With Stillinger-Weber (force field), we obtain for Hg6SSeTe4 (P3m1) a V/N of 31.1 Å³ per atom.
With rigid-ion Morse (force field), we obtain for Mg3ZnO4 (P-6m2) (+0.75% biaxial strain in the (0001) plane) a V/N of 11.3 Å³ per atom.
Calculations on C2CdN4Sr (P2/m) with DFT-PBEsol yield a V/N of 14.8 Å³ per atom.
Calculations on BaPPt (P-6m2) with DFT (LDA) yield a V/N of 23.0 Å³ per atom.
With vdW-DF3-opt2, we obtain for Cs2NaIrCl6 (Fm-3m) (-0.8% uniaxial strain along [110]) a V/N of 26.6 Å³ per atom.
With HSEsol+SOC, we obtain for Cd4S3Te (Cm) (-1% uniaxial strain along [100]) a V/N of 26.6 Å³ per atom.
Calculations on C2HgN2 (I-42d) with rVV10 yield a V/N of 21.5 Å³ per atom. When it is measured, the volume is 20.64 Å³/atom (diffraction).
With DFT (r2SCAN), we obtain for Fe2GdMn2Si4Y (C222) (remark: doubtful) a V/N of 15.8 Å³ per atom.
Calculations on hexagonal B2Hf (+3% axial strain in the [11-20] direction) with PET-OMAD-S (machine-learned potential) yield a V/N of 9.9 Å³ per atom. Experiment gives unstrained B2Hf (P6/mmm) a volume of 9.90 Å³/atom (diffraction).
With SOGGA, we obtain for Cs2F6RbSb (Fm-3m) a V/N of 22.4 Å³ per atom.
With r2SCAN0, we obtain for FrInO2 (I-42d) a V/N of 21.6 Å³ per atom.
With vdW-DF-cx, we obtain for CaLaPd2As2 (P-3m1) (+3.6% uniaxial strain along [11-20]) a V/N of 21.7 Å³ per atom.
With SG4, we obtain for GaTa3 (Pm-3n) a V/N of 17.0 Å³ per atom.
Calculations on ordered Sc0.2Al0.8N (I-4m2) (-0.75% axial strain in the [100] direction) with DFT-PBEsol yield a V/N of 11.1 Å³ per atom.
Calculations on NiV5 (Cmmm) (pressurized to 4.5 GPa) with PET-OMat-S (machine-learned potential) yield a V/N of 12.7 Å³ per atom.
With DFT-PBEsol, we obtain for Ag2BaP2 (I4/mmm) a V/N of 20.4 Å³ per atom.
Calculations on AuMg3Pt2 (P4/mmm) ((110)-plane biaxial strain: -0.75%) with PET-OMAD-S (machine-learned potential) yield a V/N of 15.8 Å³ per atom.
Calculations on Ag2Cu3Ni (P-3m1) with PET-OMat-S (machine-learned potential) yield a V/N of 13.7 Å³ per atom.
With DFT (LDA), we obtain for GeVZn (P4/nmm) a V/N of 14.2 Å³ per atom.
Calculations on γ′-Co3Ta ((001)-plane biaxial strain: +1.5%) with DFT (r2SCAN) yield a V/N of 11.9 Å³ per atom. As measured, unstrained Co3Ta (Pm-3m) has a volume of 12.36 Å³/atom (diffraction).
Calculations on Ge2IrPt5Si (Amm2) with hybrid DFT (HSE06) yield a V/N of 15.1 Å³ per atom.
Calculations on InV2 (I4/mmm) ((001)-plane biaxial strain: -1%) with PET-MAD-S 1.6 (machine-learned potential) yield a V/N of 15.7 Å³ per atom.
With DFT-PBEsol, we obtain for BaLi2Y (P4/mmm) a V/N of 31.2 Å³ per atom.
With DFT (r2SCAN), we obtain for wurtzite CdS (P63mc) a V/N of 25.4 Å³ per atom. As measured, it has a volume of 25.12 Å³/atom (diffraction).